We ran r2SCAN+rVV10 on C13H20N2O (P-1, No. 2) and found that its principal EFG component V_zz at the O site is -14.7 ×10²¹ V/m², its O quadrupolar asymmetry parameter η_Q is 0.38, its unsigned quadrupole coupling constant (QCC) of O is 9.08 MHz and its highest NQR transition frequency for O is 2.65 MHz.
When intermetallic BaCo2Ga2 (Fddd, No. 70) is calculated with DFT (r2SCAN), the principal EFG component V_zz at the Ba site is 9.69 ×10²¹ V/m², the Ba quadrupolar asymmetry parameter η_Q is 0.59, the unsigned quadrupole coupling constant (QCC) of Ba is 55.3 MHz, the highest NQR transition frequency for Ba is 29.2 MHz, the principal EFG component V_zz at the Co site is -3.32 ×10²¹ V/m² and the Co quadrupolar asymmetry parameter η_Q is 0.80.
We ran r2SCAN+U on CrPaSiO6 (P-31c, No. 163) and found that its principal EFG component V_zz at the O site is 8.02 ×10²¹ V/m², its O quadrupolar asymmetry parameter η_Q is 0.62, its unsigned quadrupole coupling constant (QCC) of O is 4.96 MHz and its highest NQR transition frequency for O is 1.40 MHz.
When KNdP4O12 (P21) is calculated with DFT (r2SCAN), the principal EFG component V_zz at the K site is 2.21 ×10²¹ V/m², the K quadrupolar asymmetry parameter η_Q is 0.66, the unsigned quadrupole coupling constant (QCC) of K is 3.23 MHz and the highest NQR transition frequency for K is 1.73 MHz.
We ran DFT (r2SCAN) on yttrium copper selenide (YCu3Se3) (R-3, No. 148) and found that its principal EFG component V_zz at the Se site is -1.41 ×10²¹ V/m² and its Se quadrupolar asymmetry parameter η_Q is 0.78.
When C8H8FNO2 (P21/c, No. 14) is calculated with r2SCAN+rVV10, the principal EFG component V_zz at the N site is 3.01 ×10²¹ V/m², the N quadrupolar asymmetry parameter η_Q is 0.16, the unsigned quadrupole coupling constant (QCC) of N is 1.49 MHz, the highest NQR transition frequency for N is 1.17 MHz, the principal EFG component V_zz at the F site is 27.4 ×10²¹ V/m² and the F quadrupolar asymmetry parameter η_Q is 0.17.
We ran DFT (r2SCAN) on intermetallic BaMg (Imma, No. 74) and found that its principal EFG component V_zz at the Ba site is -2.92 ×10²¹ V/m², its Ba quadrupolar asymmetry parameter η_Q is 0.06, its unsigned quadrupole coupling constant (QCC) of Ba is 16.6 MHz, its highest NQR transition frequency for Ba is 8.33 MHz, its principal EFG component V_zz at the Mg site is -0.28 ×10²¹ V/m² and its Mg quadrupolar asymmetry parameter η_Q is 0.82.
We ran DFT (r2SCAN) on CaNi4B (P6/mmm) and found that its principal EFG component V_zz at the B site is -0.56 ×10²¹ V/m², its B quadrupolar asymmetry parameter η_Q is 0.00, its unsigned quadrupole coupling constant (QCC) of B is 0.554 MHz and its highest NQR transition frequency for B is 0.277 MHz.
When SrSnO3 (P21/m) is calculated with DFT (r2SCAN), the principal EFG component V_zz at the Sr site is 4.25 ×10²¹ V/m², the Sr quadrupolar asymmetry parameter η_Q is 0.89, the unsigned quadrupole coupling constant (QCC) of Sr is 31.3 MHz, the highest NQR transition frequency for Sr is 4.87 MHz, the principal EFG component V_zz at the Sn site is -24.3 ×10²¹ V/m² and the Sn quadrupolar asymmetry parameter η_Q is 0.01. When SrSnO3 (Pnma) is measured, the field gradient asymmetry is 0.73 (for Sr, by nuclear magnetic resonance) and the quadrupole coupling is 31.6 MHz (for Sr, for ⁸⁷Sr, by nuclear magnetic resonance).
We ran r2SCAN+U on thallium cobalt chloride (TlCoCl3) (P63/mmc, No. 194) and found that its principal EFG component V_zz at the Tl site is 4.85 ×10²¹ V/m², its Tl quadrupolar asymmetry parameter η_Q is 0.00, its principal EFG component V_zz at the Co site is 8.60 ×10²¹ V/m², its Co quadrupolar asymmetry parameter η_Q is 0.00, its unsigned quadrupole coupling constant (QCC) of Co is 87.3 MHz and its highest NQR transition frequency for Co is 18.7 MHz.
When intermetallic La2RhGa2 (C2/m, No. 12) is calculated with DFT (r2SCAN), the principal EFG component V_zz at the Rh site is -15.6 ×10²¹ V/m² and the Rh quadrupolar asymmetry parameter η_Q is 0.46.
When calcium copper phosphide (Ca2CuP) (Amm2, No. 38) is calculated with DFT (r2SCAN), the principal EFG component V_zz at the Cu site is 8.80 ×10²¹ V/m², the Cu quadrupolar asymmetry parameter η_Q is 0.06, the unsigned quadrupole coupling constant (QCC) of Cu is 46.8 MHz, the highest NQR transition frequency for Cu is 23.4 MHz, the principal EFG component V_zz at the P site is -2.72 ×10²¹ V/m² and the P quadrupolar asymmetry parameter η_Q is 0.20.
We ran r2SCAN+rVV10 on rubidium potassium thorium telluride (Rb3KTh2Te6) (C2/m, No. 12) and found that its principal EFG component V_zz at the K site is 1.41 ×10²¹ V/m², its K quadrupolar asymmetry parameter η_Q is 0.53, its unsigned quadrupole coupling constant (QCC) of K is 2.05 MHz, its highest NQR transition frequency for K is 1.07 MHz, its principal EFG component V_zz at the Th site is -10.4 ×10²¹ V/m² and its Th quadrupolar asymmetry parameter η_Q is 0.86.
We ran r2SCAN+rVV10 on rubidium lithium titanium selenide (Rb2Li2TiSe4) (P42/mcm, No. 132) and found that its principal EFG component V_zz at the Rb site is -0.50 ×10²¹ V/m², its Rb quadrupolar asymmetry parameter η_Q is 0.82, its unsigned quadrupole coupling constant (QCC) of Rb is 1.62 MHz, its highest NQR transition frequency for Rb is 0.896 MHz, its principal EFG component V_zz at the Li site is 0.052 ×10²¹ V/m² and its Li quadrupolar asymmetry parameter η_Q is 0.67.
We ran r2SCAN+rVV10 on strontium tin nitride (Sr2Sn2N) (P21/m, No. 11) and found that its principal EFG component V_zz at the N site is 3.85 ×10²¹ V/m², its N quadrupolar asymmetry parameter η_Q is 0.18, its unsigned quadrupole coupling constant (QCC) of N is 1.90 MHz and its highest NQR transition frequency for N is 1.51 MHz.
We ran r2SCAN+U on Cd2FeNpO6 (P-1) and found that its principal EFG component V_zz at the Cd site is 14.9 ×10²¹ V/m², its Cd quadrupolar asymmetry parameter η_Q is 0.09, its principal EFG component V_zz at the Fe site is 16.0 ×10²¹ V/m² and its Fe quadrupolar asymmetry parameter η_Q is 0.17.
We ran DFT (r2SCAN) on intermetallic NbMn4Ru (F-43m, No. 216) and found that its principal EFG component V_zz at the Nb site is -3.98 ×10²¹ V/m², its Nb quadrupolar asymmetry parameter η_Q is 0.00, its unsigned quadrupole coupling constant (QCC) of Nb is 30.8 MHz, its highest NQR transition frequency for Nb is 5.13 MHz, its principal EFG component V_zz at the Mn site is -3.29 ×10²¹ V/m² and its Mn quadrupolar asymmetry parameter η_Q is 0.35.
When lanthanum iridium boride (LaIr4B4) (P42/n, No. 86) is calculated with DFT (r2SCAN), the principal EFG component V_zz at the La site is 13.1 ×10²¹ V/m², the La quadrupolar asymmetry parameter η_Q is 0.00, the unsigned quadrupole coupling constant (QCC) of La is 65.5 MHz, the highest NQR transition frequency for La is 14.0 MHz, the principal EFG component V_zz at the B site is 1.28 ×10²¹ V/m² and the B quadrupolar asymmetry parameter η_Q is 0.74.
When C11H11NO4S (P-1, No. 2) is calculated with r2SCAN+rVV10, the principal EFG component V_zz at the N site is -11.2 ×10²¹ V/m², the N quadrupolar asymmetry parameter η_Q is 0.09, the unsigned quadrupole coupling constant (QCC) of N is 5.51 MHz, the highest NQR transition frequency for N is 4.26 MHz, the principal EFG component V_zz at the S site is 3.51 ×10²¹ V/m² and the S quadrupolar asymmetry parameter η_Q is 0.14.
We ran DFT (r2SCAN) on cesium potassium zinc fluoride (Cs2KZnF6) (Fm-3m, No. 225) and found that its principal EFG component V_zz at the Cs site is 0.00 ×10²¹ V/m², its principal EFG component V_zz at the K site is 0.00 ×10²¹ V/m², its principal EFG component V_zz at the Zn site is 0.00 ×10²¹ V/m², its principal EFG component V_zz at the F site is 12.3 ×10²¹ V/m² and its F quadrupolar asymmetry parameter η_Q is 0.00.
We ran r2SCAN+rVV10 on cesium titanium selenide (CsTiSe3) (P-1, No. 2) and found that its principal EFG component V_zz at the Cs site is 6.12 ×10²¹ V/m², its Cs quadrupolar asymmetry parameter η_Q is 0.23, its unsigned quadrupole coupling constant (QCC) of Cs is 0.508 MHz, its highest NQR transition frequency for Cs is 0.108 MHz, its principal EFG component V_zz at the Ti site is 2.11 ×10²¹ V/m² and its Ti quadrupolar asymmetry parameter η_Q is 0.70.
We ran r2SCAN+U on Cu2NiO3 (Pmmn) and found that its principal EFG component V_zz at the Cu site is -7.79 ×10²¹ V/m², its Cu quadrupolar asymmetry parameter η_Q is 0.28, its unsigned quadrupole coupling constant (QCC) of Cu is 41.4 MHz, its highest NQR transition frequency for Cu is 21.0 MHz, its principal EFG component V_zz at the Ni site is -4.02 ×10²¹ V/m² and its Ni quadrupolar asymmetry parameter η_Q is 0.14.
When intermetallic WAl2 (Cmcm, No. 63) is calculated with DFT (r2SCAN), the principal EFG component V_zz at the W site is -26.3 ×10²¹ V/m² and the W quadrupolar asymmetry parameter η_Q is 0.43.
We ran DFT (r2SCAN) on intermetallic ScPd3In2 (P4/mmm, No. 123) and found that its principal EFG component V_zz at the Sc site is 1.63 ×10²¹ V/m², its Sc quadrupolar asymmetry parameter η_Q is 0.00, its unsigned quadrupole coupling constant (QCC) of Sc is 8.67 MHz, its highest NQR transition frequency for Sc is 1.86 MHz, its principal EFG component V_zz at the In site is -3.77 ×10²¹ V/m² and its In quadrupolar asymmetry parameter η_Q is 0.00.